Calculated properties

| crystal | symmetry | system | method | remark | result | measured |
|---|---|---|---|---|---|---|
| tetragonal Hf2CN | P4/mmm | - | DFT-LDA | doubtful: it includes the strain energy of another functional's geometry | energy relative to the ordered Pmm2 structure -2.000 meV atom⁻¹ | - |
| rhombohedral UCo3 | R-3m | - | HSE | - | theoretical energy gap 0.00 eV | - |
| hexagonal tungsten diselenide | P-6m2 | pressure: 1.5 GPa | MS-PBEl | - | hole conductivity effective mass (directional harmonic mean) 0.917 m_0 | WSe2 (monolayer, P63/mmc): hole mass 0.45 m_e (monolayer, temperature dependence of Shubnikov-de Haas oscillation amplitude) |
| tetragonal MgCd2HgS4 | I-42m | uniaxial strain ε = +1.6% along [100] | PBE0-1/3 | - | onset energy of strong light absorption (abs. coeff. 10/μm) 4.094 eV; R(589 nm) 14.21 %; RI at 589 nm 2.210; k (589 nm) 0.000; RI at 193 nm 2.358; k (193 nm) 0.686 | - |
| BaSrO4 | C2/m | at 12 GPa | HSE | - | theoretical direct band gap 4.131 eV; median photon energy of the optical transitions 12.07 eV | - |
| La3In3Se2S4 | P1 | - | GGA-PBEsol | - | electron effective mass m* 0.99 m_0 | - |
| MnCo4Te6 | R-3 | - | DFT-LDA | not the ground state | magnetic moment 0.33 μB/atom | - |
| triclinic Sc3In3Sb2S4 | P-1 | - | GGA-PBEsol | - | theoretical energy gap 0.00 eV | - |
| L10 FePd | P4/mmm | - | r²SCAN | - | density of states within about 0.2 eV of the Fermi energy 0.617 states/eV per atom; average Fermi velocity 5.020 10⁵ m/s; spin polarisation of the electronic states near the Fermi level -60.35 %; highest spin moment of any atom 3.225 μ_B | ordered moment 3.01 μB (for Fe, extrapolated from room temperature to 0 K, by neutron diffraction) |
| orthorhombic PdHgIn4 | Imma | - | PET-MAD-S 1.6 (machine-learned potential) | - | isotropic shear modulus μ (Hill approximation) 18.18 GPa; Hill Young's modulus EH 49.52 GPa; maximum phonon frequency at Γ (simulation cell) 168.2 cm^-1; energy relative to the ordered P4/mmm structure 2.808 meV atom⁻¹; Poisson's ratio νH in the Hill approximation 0.362; isotropic aggregate VP 3.083 km/s | - |
| rhombohedral CsTmO2 | R-3m | - | AM05+U | - | density of states within about 0.2 eV of the Fermi energy 1.067 states/eV per atom; average Fermi velocity 0.625 10⁵ m/s; spin polarisation of the electronic states near the Fermi level -100 %; highest spin moment of any atom 1.820 μ_B | - |
| trigonal BaRhSbO6 | P-31c | at the lattice parameters of BaRhBiO6 | HSE | - | highest spin moment of any atom 1.168 μ_B | - |